With hybrid DFT (HSE06), we obtain for alpha-lithium nitridoborate a formation enthalpy of -0.86 eV atom⁻¹. In experiments on it, the formation enthalpy is -534 kJ/mol (give or take 0.029).

With a calculation of effective masses (r²SCAN on HSE06's structure, without spin-orbit coupling), we obtain for B4C (Cm) a magnitude of the exchange splitting of the conduction band edge of 0.00 eV, a CB to CB+1 separation ΔE at the CBM k-point of 1.00 eV, a smallest separation ΔE_min to the next band for near-edge hole states of 1.15 eV, an effective hole mass mh* along the direction of smallest mass of 0.37 m0, a hole effective mass in the heaviest direction of 1.26 m0 and an absolute VBM offset between spin channels of 0.00 eV.

With r²SCAN+U, we obtain for double perovskite CoCa₂TeO₆ a shear modulus of 67 GPa and a Young's modulus of 176 GPa.

Calculations on cubic Cr₄PbS₈ (F-43m, no. 216) with r²SCAN, quasi-harmonic to first order yield a mean linear thermal expansion coefficient at 300 K from r2SCAN of 9.4 ×10⁻⁶ K⁻¹, a mean linear CTE (300–1000 K, r2SCAN) of 10.2 ×10⁻⁶ K⁻¹, a Grüneisen γ (300 K, r²SCAN) of 0.91 and a (∂P/∂T)_V at 300 K (r2SCAN) of 1.65 MPa/K.

With DFT (r2SCAN), we obtain for monoclinic RhCa₃C₄ (C2/m, no. 12) a bulk elastic modulus of 73 GPa.

Calculations on rhombohedral MoMn₃O₆ (R-3, no. 148) with r²SCAN+U yield a formation enthalpy of -2.00 eV atom⁻¹.

Calculations on zircon gadolinium vanadate with Boltzmann equation in r²SCAN (remark: without scattering by spins) yield a κph anisotropy ratio (max/min, 300 K, r2SCAN-BTE) of 1.24, a minimum over directions of the lattice thermal conductivity κl at 300 K from r2SCAN Boltzmann transport of 7.51 W m⁻¹ K⁻¹ and a r2SCAN direction-averaged lattice thermal conductivity κL at 300 K of 8.1 W m⁻¹ K⁻¹. As measured, it has a thermal conductivity of 11.37 W/(m K) (zircon type, along c).

With BSE on r²SCAN, we obtain for tetragonal In₂Ba₃O₆ (I4/mmm, no. 139) a linear dichroism in O K-edge XAS of 1.09 Mb and a BSE core-exciton binding energy of the first O K-edge peak of -0.4 eV.

With DFT (r2SCAN), we obtain for monoclinic Hg₂PbO₄ (C2/m, no. 12) an aa component of the lattice thermal conductivity tensor at 300 K (BTE with r2SCAN force constants) of 10.39 W m⁻¹ K⁻¹, a lattice thermal conductivity along the b axis at 300 K (BTE, r2SCAN) of 5.74 W m⁻¹ K⁻¹, a c-axis κ_lat at 300 K from first-principles Boltzmann transport (r²SCAN) of 4.70 W m⁻¹ K⁻¹, a mean free path above which phonons carry half of the heat at 300 K (Boltzmann transport, r²SCAN) of 35.4 nm, a Tr(κL)/3 of the isotopically pure material at 300 K (BTE, r2SCAN functional) of 6.59 W m⁻¹ K⁻¹ and a Γ_4ph/Γ_total of heat-carrying phonons at 300 K (r2SCAN, BTE) of 9.9 %.

With r²SCAN's bands fitted to HSE06's (with spin-orbit coupling), we obtain for spinel ZnGa2O4 (Fd-3m) a SOC-included HSE06 gap of the input bands of 4.40 eV.

Calculations on orthorhombic Cu₃PdSr₄ (Pmm2, no. 25) with DFT (r2SCAN) yield a r2SCAN plasma frequency of 3.62 eV, an electrical resistivity of a square nanowire 8 nm wide at 300 K (r2SCAN) of 18.3 μΩ-cm, a r2SCAN electron-phonon resistivity at 77 K in the Ziman approximation of 3.48 μΩ-cm, a Drude relaxation time at 300 K (r2SCAN) of 22.2 fs, a phonon-limited temperature coefficient of resistivity α (r2SCAN, 300 K) of 0.345 % per K and a ratio of the largest to the smallest principal resistivity of 3.32.

With HSE06+D3, we obtain for triclinic CuPbAsO₄ (P-1, no. 2) a calculated electronic band gap of 3.35 eV.

Calculations on orthorhombic calcium orthostannate (Ca₂SnO₄) (Pbam, no. 55) (temperature: 300, grain: 20) with Boltzmann equation in r²SCAN yield a lattice thermal conductivity (κxx + κyy + κzz)/3 at 300 K (r2SCAN, BTE) of 11.45 W m⁻¹ K⁻¹, a minimum over directions of the lattice thermal conductivity κl at 300 K from r2SCAN Boltzmann transport of 8.64 W m⁻¹ K⁻¹, a κph anisotropy ratio (max/min, 300 K, r2SCAN-BTE) of 1.97, an average frequency-normalised phonon linewidth at 300 K (Boltzmann transport, r2SCAN) of 1.42 %, an off-diagonal fraction κOD/κL at 300 K (BTE, r2SCAN) of 3.25 % and a r2SCAN orientationally averaged lattice thermal conductivity κ_lat for 20 nm grains at 300 K of 4.85 W m⁻¹ K⁻¹.

With DFT (r2SCAN), we obtain for the (103) surface of NaAg2In5 (Immm) a surface formation energy of 0.43 J/m2.

With DFT (r2SCAN), we obtain for orthorhombic GdLiO₂ (Pnma, no. 62) a maximum atomic magnetic moment μ_max of 6.83 μ_B, a saturation magnetic polarisation Js of 0.00 T and an energy of the lowest non-ferromagnetic order relative to the ferromagnetic state of -3 meV per magnetic atom.

With Boltzmann equation in r²SCAN, we obtain for Cu2GaAlS4 (I-4) an off-diagonal fraction κOD/κL at 300 K (BTE, r2SCAN) of 1.43 %, a κph anisotropy ratio (max/min, 300 K, r2SCAN-BTE) of 1.05, a minimum over directions of the lattice thermal conductivity κl at 300 K from r2SCAN Boltzmann transport of 7.97 W m⁻¹ K⁻¹, an average frequency-normalised phonon linewidth at 300 K (Boltzmann transport, r2SCAN) of 2.66 % and a r2SCAN direction-averaged lattice thermal conductivity κL at 300 K of 8.22 W m⁻¹ K⁻¹.

Calculations on rhombohedral ordered ZnTe₀.₅Se₀.₅ (R3m, no. 160) with DFT (r2SCAN) yield a net spin moment of 0.00 μ_B/atom.

With DFT (r2SCAN), we obtain for orthorhombic Nb₂B₃ (Cmcm, no. 63) a line resistivity at 8 nm linewidth and 300 K (square cross-section, r2SCAN with any spin-orbit coupling correction) of 18.5 μΩ-cm, an electron transport relaxation time τtr at 300 K (Drude model, r2SCAN, incl. any SOC correction) of 12.8 fs, a phonon-limited resistivity at 77 K from the Ziman formula (r2SCAN, including any spin-orbit correction) of 0.83 μΩ-cm, a plasma frequency (r2SCAN, with any SOC correction) of 5.67 eV, a temperature coefficient of the phonon-limited resistivity at 300 K (r2SCAN, with any spin-orbit correction) of 0.458 % per K and a ratio of the largest to the smallest principal resistivity of 1.82.

With DFT (r2SCAN), we obtain for vysotskite (palladium(II) sulfide) (P4₂/m, no. 84) an aa component of the lattice thermal conductivity tensor at 300 K (BTE with r2SCAN force constants) of 24.29 W m⁻¹ K⁻¹, a lattice thermal conductivity along the b axis at 300 K (BTE, r2SCAN) of 24.29 W m⁻¹ K⁻¹, a c-axis κ_lat at 300 K from first-principles Boltzmann transport (r²SCAN) of 18.49 W m⁻¹ K⁻¹, a mean free path above which phonons carry half of the heat at 300 K (Boltzmann transport, r²SCAN) of 149.5 nm, a Tr(κL)/3 of the isotopically pure material at 300 K (BTE, r2SCAN functional) of 24.67 W m⁻¹ K⁻¹ and a Γ_4ph/Γ_total of heat-carrying phonons at 300 K (r2SCAN, BTE) of 12.4 %.

Calculations on orthorhombic Au₁₃Cu₃ (Amm2, no. 38) with DFT (r2SCAN) yield a shear modulus of 24 GPa and a Young's modulus of 69 GPa.

Calculations on kagome-staircase nickel orthovanadate with r²SCAN+U+rVV10 yield a formation enthalpy of -1.88 eV atom⁻¹.

Calculations on orthorhombic Ga₂SrTe₄ (Cccm, no. 66) with DD-RSH-CAM with spin-orbit coupling yield a calculated DD-RSH-CAM minimum direct gap minus fundamental gap of 0.30 eV.

With isotropic Eliashberg theory in r²SCAN, we obtain for AuPb3 (I-42m) a Tc (iso. Eliashberg, r2SCAN) of 4.8 K. Experimentally, AuPb3 (I-42m) has a superconducting temperature of 4.4 K (tetragonal).

Calculations on orthorhombic TiSc₃N₄ (Cmmm, no. 65) with r²SCAN, for the best-conducting or the mean polarisation yield a lowest plasmon energy for the most conductive or the average polarisation of 1.57 eV.

With G0W0 from r²SCAN, with spin-orbit coupling where it matters, at 300 K, we obtain for tetragonal SnSrLi₂O₄ (I-42m, no. 121) a valence-band density of states mass from G₀W₀ of 3.05 m0.

With Boltzmann equation in r²SCAN+rVV10, we obtain for orthorhombic InCdSbTe (Pmn2₁, no. 31) (temperature: 300) a lattice thermal conductivity (κxx + κyy + κzz)/3 at 300 K (r2SCAN, BTE) of 4.61 W m⁻¹ K⁻¹, a minimum over directions of the lattice thermal conductivity (LTC) at 300 K using r²SCAN with a dispersion correction of 4.09 W m⁻¹ K⁻¹, a κph anisotropy ratio (max/min, 300 K, r2SCAN-BTE) of 1.24, an average frequency-normalised phonon linewidth at 300 K (Boltzmann transport, r2SCAN) of 2.03 % and an off-diagonal fraction κOD/κL at 300 K (BTE, r2SCAN) of 1.65 %.

With DFT (r2SCAN), we obtain for a (211)-oriented surface of tetragonal HgAg₂O₂ (P4₃2₁2, no. 96) a surface formation energy of 0.68 J/m2.

Calculations on monoclinic Ti₅ScN₄ (C2/m, no. 12) with DFT (r2SCAN) yield a net spin moment of 0.00 μ_B/atom.

With DFT (r2SCAN), we obtain for a (01-12)-oriented surface of rhombohedral HgBaO₂ (R-3m, no. 166) an ionization energy of 4.57 eV.

Calculations on Mn3Co8Si5 (Pm-3m) with DFT (r2SCAN) yield a cell volume per atom of 10.8 Å³ per atom.

With r²SCAN+U, we obtain for tetragonal GaGeSbO₆ (P4₂nm, no. 102) a calculated density of 6.49 g/cc and a formation energy with respect to competing phases of -2 meV per atom.

With DFT (PBEsol), we obtain for tetragonal BiNd₂O₂ (I4/mmm, no. 139) a calculated density of 8.06 g/cc, a formation energy with respect to competing phases of -88 meV per atom and an electronic DOS g(EF) of 0.14 per eV per atom.